DFT results

Within DFT-LDA, a 2D sheet of SnHfS4 (+1.5% uniaxial strain along the shortest lattice vector) is found to have a theoretical Eg (direct) of 0.885 eV.

Within GGA-PBEsol, Mo4WTa3N4 (space group No. 99) ((001) biaxial strain, ε = -1.5%) (remark: doubtful) is found to have a strain energy of 11.16 meV per atom.

Within r²SCAN, Cd3PSb (space group Cmme) (remark: doubtful) is found to have a DOS near EF (about ±0.2 eV) of 0.242 states/eV per atom.

Within DFT-LDA, half-Heusler NiScSb is found to have a Poisson's ratio (Voigt–Reuss–Hill average) of 0.250, a longitudinal sound velocity vl (polycrystalline) of 5.809 km/s, a vt (polycrystal) of 3.352 km/s and a Debye temperature from elastic constants of 424.6 K.

SnHfZn2O6 (space group No. 146) was studied in PBE0@PBE, where its theoretical electronic band gap equals 5.33 eV.

Within DFT-LDA, AlGaO3 (space group No. 155) (remark: doubtful) is found to have a directionally averaged hole effective mass (harmonic mean) of 1.488 mₑ.

Zr3HfN4 (space group No. 123) was studied in SevenNet-l3i5 (machine-learned potential), where its c44 equals 96.74 GPa, its Poisson's ratio (Voigt–Reuss–Hill average) equals 0.290, its longitudinal sound velocity vl (polycrystalline) equals 6.865 km/s, its vt (polycrystal) equals 3.733 km/s and its Debye temperature from elastic constants equals 539.8 K.

ZrHf3O8 (space group No. 38) ((001) plane strained biaxially by +1.6%, remaining dimensions unchanged) was studied in optB88-vdW, where its theoretical Eg (direct) equals 4.323 eV.

Within GGA-PBE, Cd5Pt5Sr2 (space group No. 38) is found to have a DOS near EF (about ±0.4 eV) of 0.411 states/eV per atom.

Within BLYP, HfGeO4 (space group No. 115) is found to have a volume per atom of 11.5 Å³ per atom. Measurements on HfGeO4 (I41/a) find a volume of 10.34 Å³/atom (diffraction).

Within GGA-PBE, SnKCsCl6 (space group No. 216) ([001] axis strained uniaxially by -2.4%) is found to have a volume per atom of 32.1 Å³ per atom.

A 2D sheet of TaSe2 was studied in MACE-MPA-0 (machine-learned potential) (remark: without LO-TO splitting), where its top zone-centre optical mode equals 247 1/cm.

Within WC, Au4Ni (space group No. 229) is found to have a theoretical electronic band gap of 0.00 eV.

Within GGA-PBEsol, CdZnSe2 (space group R3m) is found to have a lattice parameter a of 4.134 Å, a c of 20.45 Å, a calculated density of 5.524 g/cm^3, a mean distance to the closest neighbouring atom of 2.491 Å, a shortest bond length from Zn to its first coordination sphere of 2.434 Å and a longest Zn–neighbour distance in the first coordination sphere of 2.496 Å.

L12 Pt3Ga (space group Pm-3m) was studied in AM05 (remark: doubtful: it includes the strain energy of another functional's geometry), where its E_form equals -0.46 eV atom⁻¹. Experiment gives it a formation enthalpy of -165 kJ/mol (powder, direct synthesis calorimetry at 1373 K).

Within rev-vdW-DF2, AlBAs2 (space group No. 189) (remark: doubtful) is found to have a c of 6.441 Å.

Within GGA-PBE, a 2D sheet of GaIn3Se3S (under an in-plane biaxial strain of +2.4%) is found to have an average electron effective mass of 0.18 mₑ.

Pt3PdS3Te (space group No. 6) was studied in MACE-MPA-0 (machine-learned potential), where its lowest optical phonon frequency at Γ (imaginary shown as negative) equals 40.50 1/cm.

Within DFT-LDA, SnCs2F6 (space group No. 225) is found to have an E_form of -2.96 eV atom⁻¹.

Within GGA-PBEsol, Cs2SeBrF6 (space group No. 225) is found to have an E_form of -1.97 eV atom⁻¹.

Within GGA-PBEsol, Cd2SnSeTe2 (space group No. 164) (lattice fixed to that of SnGe2SeTe2) is found to have a theoretical electronic band gap of 0.00 eV.

Within GGA-PBEsol, MnCd3O4 (space group No. 221) ([001] axis strained uniaxially by -3%) is found to have a DOS near EF (about ±0.4 eV) of 0.069 states/eV per atom, a maximum site-projected spin moment of 4.387 Bohr magnetons, a strain energy of 5.026 meV per atom and a uniaxial stress (tension positive) of -4.484 GPa.

Within CHGNet 0.3.0 (machine-learned potential), HfZrTi2Ge4Si4 (space group C222) (+1.5% uniaxial strain along [010]) is found to have a volume per atom of 16.6 Å³ per atom.

Within HSE06@PBE, RuO4 (space group P-43n) (at 2 GPa) is found to have a theoretical Eg (direct) of 3.573 eV.